Simulation summary

Compound; Space group; Case; Theory; Remark; Result; lab value
CaReO3; Pnma; element: Re; PBEsol+U+V (U and V by linear response); -; highest PBEsol+U+V on-site magnetic moment 1.34 Bohr magnetons; -
BaCaTc2O6; R32; -; hybrid DFT (HSE06); -; volume per atom 12.4 Å³/atom; -
SrZn2N2; I41/amd; -; r²SCANh; -; "calculated smallest direct band-gap energy Eg,dir 2.71 eV; D_calc 5.05 g/cm³"; SrZn2N2 (P-3m1): band gap = 1.6 eV (powder)
PaCoSbAs; P4/nmm; -; DFT (PBE); -; "D_calc 10.14 g/cm³; energy relative to the most stable decomposition products 44 meV/atom; E_coh per atom 5.05 eV atom⁻¹; electronic DOS g(EF) 0.75 per eV per atom"; -
Ta2S3; P-31m; -; DFT (r2SCAN); -; magnetic moment per atom 0.00 Bohr magnetons per atom; -
EuPdPt2; R-3m; -; DFT (r2SCAN); -; "largest local moment 6.73 Bohr magnetons; net magnetization 1.04 T; absolute spin polarisation at the Fermi level 52 %; lowest energy among non-FM spin configurations, referenced to FM 12 meV per magnetic atom"; -
Cs2PtCl6; Fm-3m; -; DFT (PBE); -; E_f -1.32 eV atom⁻¹; -
2H-LiNbSe2; -; -; hybrid DFT (HSE06); -; calculated band gap Eg 1.01 eV; -
LiTiSi2O6; C2/c; -; DFT (r2SCAN); the magnetic order is undecided; largest local moment 0.67 Bohr magnetons; -
TlGaSnSe4; I222; -; DFT (r2SCAN); -; E_f -0.57 eV atom⁻¹; -
Li2CrMoF8; Cmmm; -; DFT (PBE); -; E_f -2.60 eV atom⁻¹; -
L12 LaPd3; Pm-3m; -; DFT (PBE); -; volume per atom 18.9 Å³/atom; volume = 18.98 Å³/atom (diffraction)
Rb2PdAu2(CN)4; P-1; -; r²SCANh; -; E_f 0.02 eV atom⁻¹; -
LiBi2OsO6; P21/c; -; DFT (r2SCAN); -; magnetic moment per atom 0.00 Bohr magnetons per atom; -
NaMgSb; P4/nmm; -; DFT (PBE); -; E_f -0.53 eV atom⁻¹; -
ScCoGe; Pnma; -; DFT (r2SCAN); -; "shear elastic modulus 77 GPa; elastic modulus 196 GPa"; -